Within DFT-LDA, AlInN2 (space group P3m1) (remark: without LO-TO splitting) is found to have a maximum zone-center phonon frequency (no LO-TO splitting) of 721 1/cm.
Within Stillinger-Weber (force field), Zn2SeTe (space group P3m1) (-0.75% biaxial strain in the (11-20) plane) (remark: without LO-TO splitting) is found to have a maximum zone-center phonon frequency (no LO-TO splitting) of 317 1/cm.
Within SevenNet-0 (machine-learned potential), Sr2CaHf2O7 (space group I4mm) (remark: without LO-TO splitting) is found to have a maximum zone-center phonon frequency (no LO-TO splitting) of 739 1/cm.
Within DFT (r2SCAN), Al2NP (space group P3m1) (remark: without LO-TO splitting) is found to have a maximum zone-center phonon frequency (no LO-TO splitting) of 665 1/cm.
As measured, unstrained ZnO (P63mc) has a highest zone-centre phonon of 551.7 cm⁻¹ (single crystal, 10 K, inelastic neutron scattering). wurtzite zinc(II) oxide (space group P6_3mc) (uniaxial [1-100] strain of +2%) was studied in SevenNet-l3i5 (machine-learned potential) (remark: without LO-TO splitting), where its maximum zone-center phonon frequency (no LO-TO splitting) equals 506 1/cm.
Within SevenNet-0+D3(BJ) (machine-learned potential), Ta3NaO8 (space group Pmmn) (remark: without LO-TO splitting) is found to have a maximum zone-center phonon frequency (no LO-TO splitting) of 977 1/cm.
AgLiCu2Te2 (space group P-3m1) was studied in DFT (PBE) (remark: without LO-TO splitting), where its maximum zone-center phonon frequency (no LO-TO splitting) equals 347 1/cm.
Al3ScLa2O9 (space group Cmmm) was studied in DFT (PBE) (remark: without LO-TO splitting), where its maximum zone-center phonon frequency (no LO-TO splitting) equals 792 1/cm.
Cd4TeSe3 (space group P-43m) was studied in PET-OMAD-S (machine-learned potential) (remark: without LO-TO splitting), where its maximum zone-center phonon frequency (no LO-TO splitting) equals 177 1/cm.
1T-PtSe2 (space group P-3m1) was studied in PBE+D3(BJ) (remark: without LO-TO splitting), where its maximum zone-center phonon frequency (no LO-TO splitting) equals 216 1/cm.
InAl2P3 (space group Pmm2) (-3.6% biaxial strain in the (010) plane, other dimensions held) was studied in DFT (PBE) (remark: without LO-TO splitting), where its maximum zone-center phonon frequency (no LO-TO splitting) equals 470 1/cm.
AlCuPt (space group P3m1) (at p = 9 GPa) was studied in EAM (force field) (remark: doubtful: it relaxed to a cell whose proportions differ from the given one's by over 8%; without LO-TO splitting), where its maximum zone-center phonon frequency (no LO-TO splitting) equals 307 1/cm.
Within DFT (PBE), HgZnSeTe (space group Pmm2) (remark: without LO-TO splitting) is found to have a maximum zone-center phonon frequency (no LO-TO splitting) of 172 1/cm.
SnSi2GeO8 (space group C2) (+1.2% uniaxial strain along [010]) was studied in DFT (PBEsol) (remark: without LO-TO splitting), where its maximum zone-center phonon frequency (no LO-TO splitting) equals 1070 1/cm.
GaInSc4N6 (space group Pm) was studied in DFT (PBEsol) (remark: without LO-TO splitting), where its maximum zone-center phonon frequency (no LO-TO splitting) equals 648 1/cm.
Measurements on unstrained CeO2 (cubic fluorite, Fm-3m) find a highest zone-centre phonon of 464 cm⁻¹ (ceramic, 300 K, Raman scattering). Within DFT (PBE), ceria (cerium dioxide) (uniaxial [110] strain of -2%) (remark: without LO-TO splitting) is found to have a maximum zone-center phonon frequency (no LO-TO splitting) of 425 1/cm.